DFT results

We ran AM05 on Mn4InAlB4 (space group Cmmm, No. 65) (ferromagnetic configuration) and found that its density of states within about 0.4 eV of the Fermi level is 0.715 states/eV per atom and its largest spin moment on one atom is 0.000 μB.

We ran DFT (PBEsol) on BiFeO3 (space group R3c, No. 161) ((0001) plane strained biaxially by +1.5%) (remark: not the ground state) and found that its strain normal to the (0001) plane is -1.493 %.

We ran PBE+D3(BJ) on MoReS4 (space group Pm, No. 6) (ε_[100] = +1%, uniaxial) and found that its calculated band gap is 0.00 eV.

When WIrO6 (space group P4/mmm, No. 123) ((100) plane strained biaxially by -1%) is calculated with DFT (PBE), the density of states within about 0.2 eV of the Fermi level is 0.391 states/eV per atom, the energy relative to the unstrained cell is 3.591 meV/atom and the mean in-plane stress, positive in tension is -4.124 GPa.

We ran HSE06@PBE on NaLuO2 (space group I41/amd, No. 141) and found that its calculated band gap is 5.88 eV.

We ran DFT (PBE) on tetragonal WO3 (space group P4/nmm, No. 129) ((001) plane strained biaxially by -2%) and found that its lowest optical phonon at the zone centre (negative if imaginary) is -131.2 cm⁻¹.

When HfZrNb2O8 (space group P-4m2, No. 115) ((001) plane strained biaxially by -1.5%) is calculated with SevenNet-0 (machine-learned potential), the energy relative to the unstrained cell is 6.484 meV/atom and the mean in-plane stress, positive in tension is -6.171 GPa.

When HTlO2 (space group Pa-3, No. 205) is calculated with WC, the volume is 10.6 Å³ per atom.

In experiments on MgTi2O5 (Cmcm), the volume is 11.37 Å³/atom (diffraction). When karrooite (MgTi2O5) (space group Cmcm, No. 63) is calculated with rigid-ion Morse (force field), the volume is 11.7 Å³ per atom.

When WVO4 (space group P21/c) (no spin) is calculated with PBE+U, the density of states within about 0.4 eV of the Fermi level is 0.356 states/eV per atom.

When RuCoNi2Ge4 (space group Pm, No. 6) ((001) plane strained biaxially by +3%) is calculated with DFT (PBEsol), the lattice constant a is 8.464 Å, the lattice constant b is 3.270 Å, the lattice constant c is 8.113 Å, the density is 8.469 g/cm³, the mean distance to the nearest neighbour is 2.364 Å and the shortest distance from Ge to its first shell of neighbours is 2.277 Å.

We ran SevenNet-0 (machine-learned potential) on WTi3O8 (space group C222) and found that its volume is 12.3 Å³ per atom.

We ran PBE+U on KFeGeO4 (space group P31c) and found that its lattice constant a is 5.444 Å and its lattice constant c is 9.393 Å.

When Hg2SSe (space group Pmc21, No. 26) is calculated with PET-OMat-S+D3(BJ) (machine-learned potential), the energy of formation is -0.17 eV per atom.

When HfSeTe (space group P3m1, No. 156) (+3% axial strain along [1-100] at fixed cross-section) is calculated with PBE+D3(BJ), the mean distance to the nearest neighbour is 2.737 Å, the shortest distance from Te to its first shell of neighbours is 2.884 Å and the longest distance from Te to its first shell of neighbours is 2.903 Å.

We ran DFT (r2SCAN) on HfZrCN (space group P3m1) (-2.4% uniaxial strain along [1-100]) and found that its lattice constant a is 3.154 Å, its lattice constant c is 5.545 Å, its density is 10.12 g/cm³, its mean distance to the nearest neighbour is 2.262 Å, its shortest distance from C to its first shell of neighbours is 2.255 Å and its longest distance from C to its first shell of neighbours is 2.304 Å.

When CsAgF3 (space group I4/mcm, No. 140) (+2.4% (001) biaxial strain, out-of-plane dimension fixed) is calculated with WC, the density of states within about 0.2 eV of the Fermi level is 0.217 states/eV per atom, the energy relative to the unstrained cell is 3.096 meV/atom and the mean in-plane stress, positive in tension is 1.471 GPa.

As measured, ZrC (Fm-3m) has a = 4.698 Å (B1 (NaCl), MC_x) and a density of 6.6 g/cm³ (cubic face-centered). When rocksalt ZrC (space group Fm-3m, No. 225) is calculated with DFT (r2SCAN), the lattice constant a is 4.713 Å, the density is 6.550 g/cm³ and the mean distance to the nearest neighbour is 2.357 Å.

When ZrPtPd2Ge2 (space group P2/m, No. 10) is calculated with AM05, the calculated band gap is 0.00 eV.

When BSb (space group P-6m2) is calculated with rev-vdW-DF2, the density is 4.803 g/cm³, the mean distance to the nearest neighbour is 2.156 Å, the lattice constant a is 3.735 Å, the lattice constant c is 7.587 Å and the mean distance from the Sb site to its 3 nearest neighbours is 2.156 Å.

When TiSn2SiO8 (space group P3m1, No. 156) (3 GPa) is calculated with HSEsol, the calculated smallest direct gap is 5.077 eV.

We ran DFT (r2SCAN) on Li2ScAlO4 (space group P-3m1, No. 164) (remark: without LO-TO splitting) and found that its top optical phonon is 954 cm⁻¹.

We ran PET-MAD-S 1.6 (machine-learned potential) on Hf4CN2 (space group I4/mmm, No. 139) and found that its bulk modulus is 191 GPa.

When Mg2YNbO6 (space group Cc, No. 9) is calculated with HSE06@PBE, the calculated band gap is 5.50 eV.

When GdCo2Pb9 (space group P6/mmm, No. 191) is calculated with PBE+U, the lattice constant a is 9.406 Å and the lattice constant c is 4.466 Å.

We ran DFT-LDA on In4TeSeS2 (space group R3m, No. 160) (+1.12% shear, axes [1-100] and [0001]) and found that its energy relative to the unstrained cell is 0.126 meV/atom and its shear stress is 0.126 GPa.

We ran DFT (r2SCAN) on Ag (space group Cmcm) and found that its density of states within about 0.2 eV of the Fermi level is 0.237 states/eV per atom and its mean Fermi velocity is 13.55 10⁵ m/s.

We ran DFT (PBE) on LaGeSn (space group I-4m2, No. 119) and found that its volume is 27.8 Å³ per atom.

We ran SevenNet-l3i5 (machine-learned potential) on Sr2SnNbO6 (space group P4/mmm, No. 123) and found that its bulk modulus is 148 GPa.

We ran RPBE on CuAu-ordered GaAlN2 and found that its calculated band gap is 2.51 eV.

We ran DFT (r2SCAN) on Mn2NiAuSb2 (space group R3m) and found that its density of states within about 0.2 eV of the Fermi level is 0.173 states/eV per atom, its spin polarisation near the Fermi level is 88.33 % and its largest spin moment on one atom is 4.190 μB.

When Si3N4 (P63/m) at ambient pressure is measured, the volume is 10.42 Å³/atom (diffraction). When willemite-II Si3N4 (space group I-43d, No. 220) (4 GPa) is calculated with vdW-DF-cx, the volume is 9.6 Å³ per atom.